First-principles data

formula; symmetry; system; experiment; method; remark; mean atomic volume [A^3/atom]
ScGaB₂N₄; I-4m2, no. 119; -; -; TPSS; -; 10.2
NbWPt₂Te₈ (niobium tungsten platinum telluride); Pmm2, no. 25; -; -; rev-vdW-DF2; -; 25.7
CsRbPdSe₂ (cesium rubidium palladium selenide); C2/m, no. 12; C2/m order with 71% unlike pairs; -; DFT-HSE06; -; 31.4
NiZr₂GeSi; C2/m, no. 12; -1.2% biaxial strain in the (001) plane; -; SevenNet-l3i5 (machine-learned potential); -; 16.4
Y₂C₃N₆; R-3c, no. 167; -; -; DFT-r2SCAN; -; 16.2
Mn₃N₂ (manganese nitride); I4/mmm, no. 139; -; -; PET-OMat-S (machine-learned potential); not the ground state; 9.7
Nb-Ru-Fe-In compound NbRuFeIn; F-43m, no. 216; +3% biaxial strain in the (001) plane; -; vdW-DF; -; 16.6
SnLi₄SiS₆; Cm, no. 8; -; -; DFT-PBEsol; -; 20.3
RbPbP; P63mc; -; -; PET-MAD-S 1.6+D3(BJ) (machine-learned potential); -; 32.5
Cd4Te3Se; P-43m; +1.6% biaxial strain in the (001) plane; -; PET-MAD-S 1.6 (machine-learned potential); -; 33.9
VMo2Si3C6; P3m1; -; -; DFT-r2SCAN; -; 11.3
Sc₂Pt₈As (scandium platinum arsenide); P4/mmm, no. 123; -; -; SevenNet-l3i5 (machine-learned potential); -; 16.4
Cd₂SnCuS₄ (cadmium tin copper sulfide); Imm2, no. 44; -; -; r2SCAN+rVV10; -; 22.1
W-Ru-Cu compound WRuCu; I4mm, no. 107; +1% biaxial strain in the (110) plane; -; DFT-PBEsol; -; 13.8
Nb₃TiC₂Sn₂; P3m1, no. 156; -; -; r2SCAN+SOC; -; 15.7
Cu3AgCd2Si2Se8; C2; -; -; DFT-PBEsol; -; 22.6
Sn-Fe compound SnFe₃; Pm-3m, no. 221; -; SnFe3 (P63/mmc): volume 13.98 Å³/atom (diffraction); DFT-PBEsol; -; 13.1
MoPt3Te8; C2/m; -; -; rev-vdW-DF2; -; 25.5
Mg₃Hg₂S₄Se; I-4m2, no. 119; -; -; PET-MAD-S 1.6 (machine-learned potential); -; 24.7
ordered Ta₀.₅Nb₀.₅Ir₃; P-6m2, no. 187; +4.5% biaxial strain in the (0001) plane; -; TM; -; 15.7
SnZrS₂Se₂; C2/m, no. 12; -; -; rVV10; -; 25.3
CH₃N₃O₂S; P-1, no. 2; -; volume 11.45 Å³/atom (120 K, diffraction); r2SCAN+rVV10; -; 10.9
Pt4MgGa5; Cm; -1% uniaxial strain along [001]; -; HSEsol; -; 16.1
HfGeSeTe3; Cmc21; at 4 GPa; -; rev-vdW-DF2; -; 25.6
TaCdNO₂; P4mm, no. 99; -; -; DFT-HSE06; -; 13.3
Ta-Nb-Ni-Al compound TaNb₂Ni₂Al₇; Cm, no. 8; -1.5% uniaxial strain along [010]; -; PET-OMat-S (machine-learned potential); -; 15.1
H₂InCl₅; P1, no. 1; -; -; SevenNet-l3i5+D3(BJ) (machine-learned potential); -; 24.7
Ta2Pd2AlIn; P-4m2; -; -; DFT-r2SCAN; -; 18.9
ScAgCr2O8; I-4m2; at 8 GPa; -; DFT-r2SCAN; -; 11.7
Ta-Au compound Ta₂Au; C2/m, no. 12; -; -; r2SCAN+rVV10; -; 17.6
GdY₃Cu₂O₈ (gadolinium yttrium copper oxide); Amm2, no. 38; -1% uniaxial strain along [010]; -; DFT-PBEsol; -; 12.1
La-Y-Pt-Cu compound La₂Y₂PtCu₃; Pmm2, no. 25; Pmm2 order with 75% unlike pairs; -; DFT-PBEsol; -; 22.6